Simulation summary

crystal  space group  case  theory  remark  result  expt.
ordered Zr0.5Ti0.5O2  P-4m2  4 GPa  revPBE  -  calculated min. direct gap 2.464 eV  Zr0.5Ti0.5O2 (alloy, Pbcn) at ambient pressure: band gap 3.65 eV (diffuse reflectance at room temperature)
ordered Mg0.2Zn0.8O  I-4  -  DFT (PBEsol)  -  calculated bandgap 1.10 eV  Mg0.2Zn0.8O (alloy, wurtzite, P63mc): optical gap 3.75 eV (film, 300 K, nominal composition, Mg fraction 0.1725 by EDX, Tauc plot of absorption)
CrNbCN  R3m  -  DFT (PBE)  -  cell parameter a 3.089 Å; lattice constant c 14.60 Å; mass density 7.058 g/cm3; ⟨dNN⟩ 2.102 Å  -
PbHg2ZnTe4  Pmm2  +1% biaxial strain parallel to (001)  DFT (PBEsol)  -  maximum first-shell bond length around mercury 2.948 Å; strain perpendicular to the (001) plane -1.623 %  -
Ca6N2SbAs  Fm-3m  +1.2% biaxial strain parallel to (110)  DFT (PBE)  -  calculated bandgap 0.54 eV  -
Sr2Ag2AsPb  P-6m2  -  DFT (PBE)  -  calculated bandgap 0.00 eV  -
L10 NiFe  P4/mmm  -  DFT-LDA  -  near-Fermi-level density of states (DOS, window half-width ≈ 0.2 eV) 0.658 states/eV per atom; average electron speed at the Fermi level 4.354 10⁵ m/s; spin polarization near the Fermi level -43.64 %; maximum spin magnetic moment on a single atom 2.580 μB  NiFe (alloy, Fm-3m): ordered moment 2.6 μB (for Fe, neutron diffuse scattering)
orthorhombic MgSiN2  -  -1% biaxial strain parallel to (010)  DFT (PBEsol)  -  cell parameter a 5.223 Å; cell parameter along the b axis 6.530 Å; lattice constant c 4.944 Å; mass density 3.167 g/cm3; ⟨dNN⟩ 1.822 Å; distance from magnesium to the closest atom in its first coordination shell 2.064 Å  MgSiN2 (Pna21): a = 5.282, b = 6.459, c = 4.986 Å (293 K, powder XRD, on the paper's own axes); unstrained MgSiN2 (Pna21): density 3140 kg/m³ (ceramic, 300 K)
NaSn2  I4/mmm  -  DFT (PBEsol)  -  heat of formation -0.13 eV per atom  NaSn2 (C2/m): formation enthalpy -62.75 kJ/mol (298 K, acid solution calorimetry)
HfTaTiSi6  P2  -  MACE-MPA-0 (machine-learned potential)  -  B0 194 GPa  -
Y4GaSb  R-3m  -  LAK  doubtful: it includes the strain energy of another functional's geometry  heat of formation -0.46 eV per atom  -
Sn3S4Se2  -  sheet  HSE06@PBE  -  calculated min. direct gap 1.702 eV  -